DFT results

tetragonal W₇Ru (P4̄m2, no. 115) by rVV10 -> formation energy 0.15 eV/atom
triclinic ZrTi₂Si₃O₁₂ (P1, no. 1) by DFT (PBEsol) -> formation energy -2.99 eV/atom
PdMnS2 (Pmm2) by DFT (PBEsol) (remark: not the ground state) -> formation energy -0.35 eV/atom
Mo4GaAlC2 (P-6m2) by DFT (PBEsol) -> formation energy -0.21 eV/atom
K2SnCl6 (P21/c) by SCAN (remark: doubtful: it includes the strain energy of another functional's geometry) -> formation energy -1.71 eV/atom [expt.: K2SnCl6 (Fm-3m): formation enthalpy = -362.9 kcal/mol, or -1.749 eV/atom (single crystal)]
monoclinic HgSCl (P2₁/m, no. 11) by DFT (LDA) (remark: doubtful: it includes the strain energy of another functional's geometry) -> formation energy -0.40 eV/atom
monoclinic ScGa₂AlO₆ (Cm, no. 8) by DFT (PBE) -> formation energy -2.42 eV/atom
monoclinic MgSiO₃ (magnesium metasilicate) (Cm, no. 8) by DFT (r2SCAN) -> formation energy -2.75 eV/atom [expt.: MgSiO3 (enstatite, Pbca): formation enthalpy = -1547.8 kJ/mol (298 K)]
cubic cesium manganese fluoride by DFT (LDA) (remark: not the ground state; doubtful: it includes the strain energy of another functional's geometry) -> formation energy -2.70 eV/atom
rhombohedral SnHgSeTe (R3m, no. 160) by PET-OMAD-S (machine-learned potential) (remark: doubtful: it includes the strain energy of another functional's geometry) -> formation energy -0.20 eV/atom
orthorhombic Cd₂AgBiO₄ (Pmc2₁, no. 26) by DFT (PBEsol) -> formation energy -0.80 eV/atom
trigonal HgCdSTe (P3m1, no. 156) by MACE-MPA-0 (machine-learned potential) -> formation energy -0.30 eV/atom
orthorhombic AgInSeS (I2₁2₁2₁, no. 24) by LAK -> formation energy -0.67 eV/atom
monoclinic BaCr₂Ga₂O₇ (C2/c, no. 15) by PBE+U -> formation energy -2.32 eV/atom
orthorhombic GaAl₄N₅ (Imm2, no. 44) by DFT (LDA) -> formation energy -1.74 eV/atom
Li2S (Pn-3m) by PBE+D3 (remark: doubtful: it includes the strain energy of another functional's geometry) -> formation energy -1.06 eV/atom [expt.: Li2S (Fm-3m): formation enthalpy = -441.4 kJ/mol (298 K)]
monoclinic CdMnV₂O₆ (Pc, no. 7) by PBE+U -> formation energy -2.15 eV/atom
monoclinic GeSi₃C₃Sn (Cm, no. 8) by DFT (LDA) (remark: doubtful: it includes the strain energy of another functional's geometry) -> formation energy 0.28 eV/atom
monoclinic Bi₄NiGa₇O₁₈ (P2, no. 3) by PBE+U -> formation energy -1.96 eV/atom
Ruddlesden–Popper Na₂La₂Ti₃O₁₀ by SevenNet-l3i5+D3(BJ) (machine-learned potential) -> formation energy -3.09 eV/atom
orthorhombic SbNbS₄ (Cmmm, no. 65) by DFT (r2SCAN) (remark: doubtful: it includes the strain energy of another functional's geometry) -> formation energy -0.56 eV/atom
LiCo4Au2Cd (Pmmm) by PET-OMat-S (machine-learned potential) -> formation energy 0.29 eV/atom
tetragonal Ni₂TlS₂ (I4/mmm, no. 139) by DFT (r2SCAN) (remark: doubtful: it includes the strain energy of another functional's geometry) -> formation energy -0.40 eV/atom
monoclinic MgZn₄O₅ (Cm, no. 8) by DFT (PBE) -> formation energy -1.68 eV/atom